DFT results

Crystal	Symmetry	Case	Theory	Remark	Result	experiment
Co2Cu2AlIn	#156	superlattice with 1/1 periodicity	GGA-PBEsol	-	net magnetization 0.4 μB per atom	-
AlInGaP2As	#25	superlattice with 1/1 periodicity	GW (G0W0 from PBEsol)	-	calculated band gap 1.7 eV	-
Mo4NiPtAg2	Pmm2	1 + 1 superlattice	GGA-PBE	-	ΔHf 0.2 eV per atom	-
V2TaTiC4	#13	superlattice with 2/2 periodicity	SevenNet-l3i5 (machine-learned potential)	-	shear modulus (VRH average) 160.0 GPa; aggregate Young's modulus Y (VRH) 404.8 GPa; ν (Hill average) 0.265; isotropic aggregate VP 7.934 km s⁻¹; transverse elastic wave velocity in the polycrystal 4.485 km s⁻¹; elastic Debye temperature θD 692.0 K	-
TiWAl2Co2	#115	superlattice with 2/2 periodicity	MACE-MPA-0 (machine-learned potential)	-	ΔHf -0.2 eV per atom	-
Zr2SO	#187	-	GGA-PBE	-	average volume per atom 15 Å³/atom	-
TiAu	#187	superlattice with 3/3 periodicity	GGA-PBE	-	mass density 11.51 g/cm3; mean NN distance 2.836 angstrom; lattice parameter a 2.964 angstrom; c-axis length 13.93 angstrom; average distance between Au and its 12 nearest neighbours 2.954 angstrom; average distance between Ti and its 12 nearest neighbours 2.895 angstrom	-
Ta2CN	#189	superlattice with 1/1 periodicity	GGA-PBE	-	average volume per atom 12 Å³/atom	-
Tl2O	-	ultrathin sheet, bilayer, 180° twist, Tl above subsurface Tl	MACE-MPA-0 (machine-learned potential)	-	adhesion energy between the two layers 0.053 J m⁻²	-
Na6BiP	P-3m1	2 + 2 superlattice	GGA-PBEsol	-	mass density 2.929 g/cm3; mean NN distance 2.969 angstrom; lattice parameter a 5.187 angstrom; c-axis length 18.39 angstrom; average distance between Bi and its 11 nearest neighbours 3.262 angstrom; average distance between P and its 11 nearest neighbours 3.162 angstrom	-
InTe	-	ultrathin sheet, bilayer, one layer rotated by 180°, Te directly above In	DFT-LDA	-	calculated lowest direct band-gap energy E_dir 0.998 eV	-
MoTeSe	#160	-	PBE+D3(BJ)	-	hole effective mass mh* harmonically averaged over directions 1.039 m₀; shear modulus (VRH average) 39.80 GPa; aggregate Young's modulus Y (VRH) 95.63 GPa; elastic stiffness c11 159.5 GPa; elastic stiffness c12 36.23 GPa; elastic stiffness c13 20.20 GPa	-
NbSeTe	-	ultrathin sheet, bilayer, 0° twist, Se at the hollow site	PBE+D3(BJ)	doubtful	work function Φ 5.0 eV	-
2H-InAs	-	-	PBEsol0	-	calculated band gap 0.7 eV	InAs (wurtzite, P63mc): band gap 0.48 eV (nanostructure, 10 K, polarized photocurrent spectroscopy)
In2GaAlP4	#25	-	PW91	-	calculated band gap 1.1 eV	Al0.25Ga0.25In0.5P (alloy, F-43m): band gap 2.25 eV (disordered alloy, at direct-indirect crossover composition)
Ge2STe	#26	-	DFT-LDA	doubtful: it includes the strain energy of another functional's geometry	ΔHf -0.1 eV per atom	-
SnSTe	-	ultrathin sheet, bilayer, parallel stacking, Te over Te	r²SCAN+D3(BJ)	-	lattice parameter a 3.881 angstrom; mean NN distance 2.729 angstrom; vertical height h between the lowest and highest atoms 9.580 angstrom; centre-to-centre interlayer spacing 6.348 angstrom	-
NaLiSb2Se4	#25	superlattice with 3/3 periodicity	GGA-PBE	-	average volume per atom 25 Å³/atom	-
Y2Te2Se	-	ultrathin sheet, bilayer, one layer rotated by 180°, Te directly above Y	PBE+D3(BJ)	doubtful	CBM depth below vacuum 5.0 eV	-
WSSe	-	ultrathin sheet, bilayer, 0° twist, S at the hollow site	HSE06@PBE	doubtful	E_vac − E_VBM 4.4 eV	-
Mg3Sb2P4	P-43m	-	r²SCAN+SOC	-	near-Fermi-level density of states (DOS, window half-width ≈ 0.4 eV) 0.225 states/eV per atom	-
Al3PSbAs	#25	superlattice with 1/1 periodicity	GGA-PBEsol	-	incompressibility 69 GPa	-
CsLu2CAs	#99	-	GGA-PBE	-	calculated band gap 0.6 eV	-
In2SeS	-	ultrathin sheet, bilayer, one layer rotated by 180°, Se at the hollow site	r²SCAN+rVV10	doubtful	CBM depth below vacuum 4.7 eV	-